Simulation summary

According to r²SCAN, KSr4(BO3)3 (Ama2) has a highest phonon frequency of 1341 cm-1, a highest longitudinal phonon frequency at gamma of 1341 cm-1, a mean phonon frequency of 435 cm-1, a Debye temperature of the mean phonon frequency of 835 K, a widest phonon gap of 224 cm-1 and a zero point energy of 81.0 meV/atom.
According to r²SCAN, MgHgS2 (P3m1) has a highest phonon frequency of 379 cm-1, a highest longitudinal phonon frequency at gamma of 378 cm-1, a mean phonon frequency of 194 cm-1, a Debye temperature of the mean phonon frequency of 373 K, a widest phonon gap of 14 cm-1 and a zero point energy of 36.1 meV/atom.
According to r²SCAN, SrMg2Pt (Cmcm) has a highest phonon frequency of 281 cm-1, a mean phonon frequency of 148 cm-1, a Debye temperature of the mean phonon frequency of 284 K, a widest phonon gap of 33 cm-1, a zero point energy of 27.6 meV/atom and an isochoric specific heat at 298 K of 0.286 J/(g K).
According to r²SCAN, CsAsF6 (R-3) has a highest phonon frequency of 722 cm-1, a highest longitudinal phonon frequency at gamma of 722 cm-1, a mean phonon frequency of 305 cm-1, a Debye temperature of the mean phonon frequency of 586 K, a widest phonon gap of 146 cm-1 and a zero point energy of 56.8 meV/atom.
At the r2SCAN+rVV10 level, CeSe2S (P21/m) shows a highest phonon frequency of 309 cm-1, a highest longitudinal phonon frequency at gamma of 301 cm-1, a mean phonon frequency of 150 cm-1, a Debye temperature of the mean phonon frequency of 288 K, a widest phonon gap of 24 cm-1 and a zero point energy of 27.9 meV/atom.
According to r²SCAN, Sr4Cu2O7 (P21/c) has a highest phonon frequency of 701 cm-1, a highest longitudinal phonon frequency at gamma of 701 cm-1, a mean phonon frequency of 286 cm-1, a Debye temperature of the mean phonon frequency of 548 K, a widest phonon gap of 18 cm-1 and a zero point energy of 53.2 meV/atom.
According to r2SCAN+rVV10, monoclinic MnSb2S4 has a highest phonon frequency of 336 cm-1, a highest longitudinal phonon frequency at gamma of 336 cm-1, a mean phonon frequency of 172 cm-1, a Debye temperature of the mean phonon frequency of 330 K, a widest phonon gap of 0 cm-1 and a zero point energy of 32.0 meV/atom.
According to r²SCAN, tetragonal LaOCl has a highest phonon frequency of 536 cm-1, a highest longitudinal phonon frequency at gamma of 536 cm-1, a mean phonon frequency of 222 cm-1, a Debye temperature of the mean phonon frequency of 425 K, a widest phonon gap of 43 cm-1 and a zero point energy of 41.2 meV/atom.
At the r²SCAN level, Y2Cu2O2TeS (P4mm) shows a highest phonon frequency of 594 cm-1, a highest longitudinal phonon frequency at gamma of 572 cm-1, a mean phonon frequency of 216 cm-1, a Debye temperature of the mean phonon frequency of 414 K, a widest phonon gap of 51 cm-1 and a zero point energy of 40.1 meV/atom.
At the r²SCAN level, ZrRuIrGa (F-43m) (remark: may be too low, without LO-TO splitting) shows a highest phonon frequency of 287 cm-1.
According to r2SCAN+U, Fe3(O2)4(PO4)2 (C2/m) (remark: may be too low, without LO-TO splitting) has a highest phonon frequency of 1361 cm-1.
At the r²SCAN level, Sr7H12Br2 (P-6) shows a highest phonon frequency of 1071 cm-1, a mean phonon frequency of 510 cm-1, a Debye temperature of the mean phonon frequency of 978 K, a widest phonon gap of 364 cm-1, a zero point energy of 94.9 meV/atom and an isochoric specific heat at 298 K of 0.406 J/(g K).
According to r²SCAN, Ca2Ge (Pnma) has a highest phonon frequency of 242 cm-1, a mean phonon frequency of 145 cm-1, a Debye temperature of the mean phonon frequency of 278 K, a widest phonon gap of 0 cm-1, a zero point energy of 27.0 meV/atom and an isochoric specific heat at 298 K of 0.468 J/(g K).
According to r²SCAN, Sr3Al2WO9 (P-3m1) has a highest phonon frequency of 861 cm-1, a mean phonon frequency of 365 cm-1, a Debye temperature of the mean phonon frequency of 700 K, a widest phonon gap of 95 cm-1, a zero point energy of 67.9 meV/atom and an isochoric specific heat at 298 K of 0.440 J/(g K).
According to r²SCAN, TlCu2O2(SeO4)2 (C2/m) (remark: has imaginary modes; may be too low, without LO-TO splitting) has a highest phonon frequency of 949 cm-1.
At the r²SCAN level, ZnGa2Se3S (P1) shows a highest phonon frequency of 361 cm-1, a highest longitudinal phonon frequency at gamma of 361 cm-1, a mean phonon frequency of 176 cm-1, a Debye temperature of the mean phonon frequency of 337 K, a widest phonon gap of 38 cm-1 and a zero point energy of 32.7 meV/atom.
At the r²SCAN level, tetragonal PbTiO3 (P4mm) shows a highest phonon frequency of 878 cm-1, a highest longitudinal phonon frequency at gamma of 860 cm-1, a mean phonon frequency of 311 cm-1, a Debye temperature of the mean phonon frequency of 596 K, a widest phonon gap of 37 cm-1 and a zero point energy of 57.8 meV/atom. In the lab, it shows a Debye temperature of 337 K (polycrystal, calorimetric, specific heat).
According to r2SCAN+rVV10, PS2 (C2) has a highest phonon frequency of 511 cm-1, a highest longitudinal phonon frequency at gamma of 500 cm-1, a mean phonon frequency of 259 cm-1, a Debye temperature of the mean phonon frequency of 498 K, a widest phonon gap of 63 cm-1 and a zero point energy of 48.2 meV/atom.
At the r²SCAN level, CuHPO4 (R-3) shows a highest phonon frequency of 3378 cm-1, a highest longitudinal phonon frequency at gamma of 3378 cm-1, a mean phonon frequency of 648 cm-1, a Debye temperature of the mean phonon frequency of 1244 K, a widest phonon gap of 2098 cm-1 and a zero point energy of 120.6 meV/atom.
At the r2SCAN+U level, CaCo2F6 (P-31m) shows a highest phonon frequency of 504 cm-1, a highest longitudinal phonon frequency at gamma of 504 cm-1, a mean phonon frequency of 261 cm-1, a Debye temperature of the mean phonon frequency of 501 K, a widest phonon gap of 0 cm-1 and a zero point energy of 48.5 meV/atom.
At the r²SCAN level, HgAs2O6 (P-31m) shows a highest phonon frequency of 771 cm-1, a highest longitudinal phonon frequency at gamma of 751 cm-1, a mean phonon frequency of 412 cm-1, a Debye temperature of the mean phonon frequency of 791 K, a widest phonon gap of 32 cm-1 and a zero point energy of 76.7 meV/atom.
At the r2SCAN+U level, Mg6ZnVO8 (P4/mmm) shows a highest phonon frequency of 695 cm-1, a highest longitudinal phonon frequency at gamma of 687 cm-1, a mean phonon frequency of 375 cm-1, a Debye temperature of the mean phonon frequency of 718 K, a widest phonon gap of 0 cm-1 and a zero point energy of 69.7 meV/atom.
At the r²SCAN level, ZrRh3B (Pm-3m) shows a highest phonon frequency of 689 cm-1, a mean phonon frequency of 235 cm-1, a Debye temperature of the mean phonon frequency of 450 K, a widest phonon gap of 246 cm-1, a zero point energy of 43.6 meV/atom and an isochoric specific heat at 298 K of 0.264 J/(g K).
At the r²SCAN level, Sr3Mo2N6 (Imm2) shows a highest phonon frequency of 934 cm-1, a highest longitudinal phonon frequency at gamma of 921 cm-1, a mean phonon frequency of 343 cm-1, a Debye temperature of the mean phonon frequency of 657 K, a widest phonon gap of 21 cm-1 and a zero point energy of 63.7 meV/atom.